Computed values

InAl4P4Sb (space group R3m) | DFT (r2SCAN) | harmonic average of the effective mass of holes over crystal directions: 0.287 mₑ
YAlCl6 (space group C2) | rev-vdW-DF2 (remark: doubtful) | harmonic average of the effective mass of holes over crystal directions: 1.831 mₑ
C4H5N3O5 (space group P-1), -3.6% biaxial strain in (001), no Poisson relaxation | HSE06+D3(BJ) (remark: doubtful) | harmonic average of the effective mass of holes over crystal directions: 4.306 mₑ
Na2MnSiSe4 (space group P-4) | DFT (PBEsol) (remark: doubtful: it relaxed to a cell whose proportions differ from the given one's by over 8%) | harmonic average of the effective mass of holes over crystal directions: 4.624 mₑ | maximum site-projected spin moment: 4.034 Bohr magnetons
M'-LuTaO4 (space group P2/c), under biaxial strain of +1% in the (100) plane | DFT (r2SCAN) | harmonic average of the effective mass of holes over crystal directions: 1.777 mₑ | strain energy Es: 1.676 meV atom⁻¹ | mean in-plane normal stress in the tension-positive convention: 2.458 GPa
3R-MoS2 | GFN1-xTB (tight binding) (remark: doubtful: it relaxed to a cell whose proportions differ from the given one's by over 8%) | harmonic average of the effective mass of holes over crystal directions: 0.992 mₑ; vs measured: MoS2 (2H, P63/mmc): hole mass 0.8 m_e (in the basal plane, 20 K, ARPES)
Cu2GaAlO4 (space group P-3m1), under biaxial strain of -0.8% in the (0001) plane | optB88-vdW (remark: doubtful) | harmonic average of the effective mass of holes over crystal directions: 2.879 mₑ
C16H4I4N4 (space group P-1) | DFT-LDA (remark: doubtful) | harmonic average of the effective mass of holes over crystal directions: 1.340 mₑ
NaCuIn2Se2Te2 (space group C2) | DFT (r2SCAN) | harmonic average of the effective mass of holes over crystal directions: 0.284 mₑ
C6H8B2Te4 (space group P-1), under an applied pressure of 2 GPa | r2SCAN+D3(BJ) | harmonic average of the effective mass of holes over crystal directions: 1.049 mₑ
AgAuAl2O4 (space group C2) | r2SCAN+D3(BJ) (remark: doubtful) | harmonic average of the effective mass of holes over crystal directions: 1.877 mₑ
Ca3Al3Sn2NbO14 (space group P321) | DFT-LDA | harmonic average of the effective mass of holes over crystal directions: 3.144 mₑ
LuGaB2O6 (space group R-3), under biaxial strain of -1.5% in the (0001) plane | DFT (r2SCAN) | harmonic average of the effective mass of holes over crystal directions: 1.740 mₑ | strain energy Es: 6.044 meV atom⁻¹ | mean in-plane normal stress in the tension-positive convention: -6.105 GPa
RbCaH3 (space group Pm-3m), +1.6% biaxial strain in the (001) plane | AK13 (remark: doubtful) | harmonic average of the effective mass of holes over crystal directions: 2.414 mₑ
PbS (space group Cmcm) | mBJ | harmonic average of the effective mass of holes over crystal directions: 0.271 mₑ; vs measured: PbS (Fm-3m): hole mass 0.1 m_e (approximate)
SbNO (space group I212121), -3% uniaxial deformation along [001] | DFT-LDA | harmonic average of the effective mass of holes over crystal directions: 1.908 mₑ | strain energy Es: 0.575 meV atom⁻¹ | longitudinal stress in uniaxial tension (+) or compression (−): -0.321 GPa
CSe2 (space group Cmce), under an applied pressure of 3 GPa | rVV10 (remark: doubtful) | harmonic average of the effective mass of holes over crystal directions: 0.393 mₑ
scheelite-type CaMoO4, +4.5% [110]/[001] shear strain | hybrid DFT (HSE06) (remark: doubtful) | harmonic average of the effective mass of holes over crystal directions: 2.145 mₑ
Ag2AlGaTe4 (space group Pc) | GAM | harmonic average of the effective mass of holes over crystal directions: 0.187 mₑ
C7H10O5 (space group P21), under an applied pressure of 1.5 GPa | DFT-LDA (remark: doubtful) | harmonic average of the effective mass of holes over crystal directions: 6.155 mₑ
PbHfSiO5 (space group C2/c), under biaxial strain of +1.5% in the (100) plane | DFT (PBEsol) | harmonic average of the effective mass of holes over crystal directions: 1.410 mₑ | strain energy Es: 5.169 meV atom⁻¹ | mean in-plane normal stress in the tension-positive convention: 4.268 GPa
Al5Sb3Te3 (space group Pmm2) | DFT (r2SCAN) | harmonic average of the effective mass of holes over crystal directions: 0.732 mₑ
C6I6 (space group P21/c), -2.25% biaxial strain in the (001) plane, other dimensions held | r2SCAN+D3(BJ) | harmonic average of the effective mass of holes over crystal directions: 1.156 mₑ | strain energy Es: 2.794 meV atom⁻¹ | mean in-plane normal stress in the tension-positive convention: -0.873 GPa
CsRb3P2Br10 (space group Pmm2) | DFT (r2SCAN) | harmonic average of the effective mass of holes over crystal directions: 1.823 mₑ